Computed values

We ran DFT (PBEsol) on CuZn2ScSe4 in I-42m, No. 121 (-1% (001) biaxial strain) and found that its calculated band gap is 1.2 eV.
We ran EAM (force field) on hexagonal close-packed elemental ruthenium (+2% (0001) biaxial strain) and found that its volume is 14 Å³ per atom. Experimentally, unstrained Ru (P63/mmc) has a volume of 13.57 Å³/atom (diffraction).
When a sheet of InSbTe2Se (on the lattice of BiSbTe2Se) is calculated with DFT (PBE) (remark: doubtful), the electron affinity is 5.1 eV.
We ran DFT (r2SCAN) on NbZn2 in Fd-3m, No. 227 and found that its lowest optical phonon at the zone centre (negative if imaginary) is 106.6 cm⁻¹.
When PtNi3 in R-3m, No. 166 (FM spin arrangement) is calculated with DFT (PBEsol), the lattice constant a is 2.599 Å, the lattice constant c is 48.77 Å, the density is 12.96 g/cm³ and the mean distance to the nearest neighbour is 2.469 Å.
When NaHgCl3 (sodium trichloromercurate) in Pm-3m, No. 221 is calculated with DFT (PBE), the density of states within about 0.2 eV of the Fermi level is 0.077 states/eV per atom.
When InTe (indium(II) telluride) in R3m, No. 160 is calculated with DFT-LDA, the volume is 33 Å³ per atom. In experiments on InTe (Fm-3m), the volume is 29.22 Å³/atom (diffraction).
When a nanosheet of WSSe is calculated with GFN1-xTB (tight binding), the lowest optical phonon at the zone centre (negative if imaginary) is 212.7 cm⁻¹.
When diamond-cubic germanium in Fd-3m, No. 227 is calculated with DFT (r2SCAN), the bulk modulus is 72 GPa. Measurements on it find a bulk modulus of 75.2 GPa (diamond, 300 K).
We ran DFT (PBE) on Hf2ZrSiO8 in I-4m2, No. 119 and found that its energy of formation is -3.2 eV per atom.
When a nanosheet of Hf4SeS7 is calculated with rVV10, the mean electron mass is 0.41 electron masses.
We ran RPBE on BaPd2 in Fd-3m, No. 227 (using the CaPd2 cell parameters) and found that its density of states within about 0.2 eV of the Fermi level is 0.193 states/eV per atom.
When Ni2PCl in P-4m2, No. 115 is calculated with BLYP (remark: without LO-TO splitting), the top optical phonon is 449 cm⁻¹.
We ran DFT (PBEsol) on Mg3HgSeSTe2 in P3m1, No. 156 and found that its calculated band gap is 0.5 eV.
We ran DFT (PBE) on purple plague (Al2Au) and found that its lowest optical phonon at the zone centre (negative if imaginary) is 220.3 cm⁻¹.
We ran MACE-MPA-0 (machine-learned potential) on Ni2GaAl in P4/mmm, No. 123 and found that its energy of formation is -0.5 eV per atom.
When MnNiP in P-62m, No. 189 is calculated with WC, the net moment is 0.8 μB per atom.
We ran DFT (PBEsol) on CuZnH3 in Pm-3m, No. 221 (at a pressure of 12 GPa) and found that its calculated band gap is 0.0 eV.
When Na5LiS6 in Amm2 (at 2 GPa) is calculated with DFT (PBE), the longest distance from Na to its first shell of neighbours is 2.888 Å and the change in volume is -6.232 %.
When TeSe in P1, No. 1 (P1 ordering, 33% unlike pairs) is calculated with DFT (PBEsol), the volume is 28 Å³ per atom.
We ran PBE+D3(BJ) on Hg4Ga4SSe7 in P3m1, No. 156 and found that its volume is 25 Å³ per atom.
When In3GaSe4 in I-42m, No. 121 is calculated with DFT (PBEsol), the volume is 26 Å³ per atom.
We ran LDA+U on Pb2FeBiO6 in Fm-3m (at 7.5 GPa) (remark: not the ground state) and found that its net moment is 0.4 μB per atom.
We ran DFT (PBE) on FeTeS in Pmn2_1, No. 31 (remark: without LO-TO splitting) and found that its top optical phonon is 336 cm⁻¹.